First-principles data

Au1 Pt2 in P-3m1, #164 by EAM (force field) → mean atomic volume 15.8 Å³/atom
Ni2 Pd1 Pt1 Si4 in Pm, #6, biaxially strained by +0.8% in the (010) plane by PBEsol → mean atomic volume 13.3 Å³/atom
Mo1 N1 in I4/mmm, #139 by PBE+D3(BJ) → mean atomic volume 11.4 Å³/atom [experiment: Mo1 N1 (P63mc): volume 10.01 Å³/atom (diffraction)]
Ag2 Au1 Sn1 in P-6m2, #187 by PW91 → mean atomic volume 22.7 Å³/atom
ordered PbS0.25Se0.75 in Pm, #6, pressure: 6 GPa by optB88-vdW → mean atomic volume 26.5 Å³/atom
LuScIn2N4 in Cm by LAK → mean atomic volume 12.9 Å³/atom
ordered Ga1.5Al0.5O3 in Cm, #8, pressure: 8 GPa by PBE → mean atomic volume 10.2 Å³/atom
Ge5 Si1 in I-4m2, #119 by PET-MAD-S 1.6 (machine-learned potential) → mean atomic volume 22.4 Å³/atom
Al1 Co2 Ta1 in P4/mmm, #123, non-spin-polarized by r2SCAN → mean atomic volume 12.8 Å³/atom
Ba1 O6 Sr1 Ti2 in Pmm2, #25, biaxially strained by +0.5% in the (100) plane by PBEsol → mean atomic volume 12.4 Å³/atom
P2 Ta1 V1 in Imm2, #44 by PBE → mean atomic volume 14.7 Å³/atom
Mn2PtPd5 in P4/mmm, +1.6% biaxial strain in the (110) plane by PET-OMat-S (machine-learned potential) → mean atomic volume 15.4 Å³/atom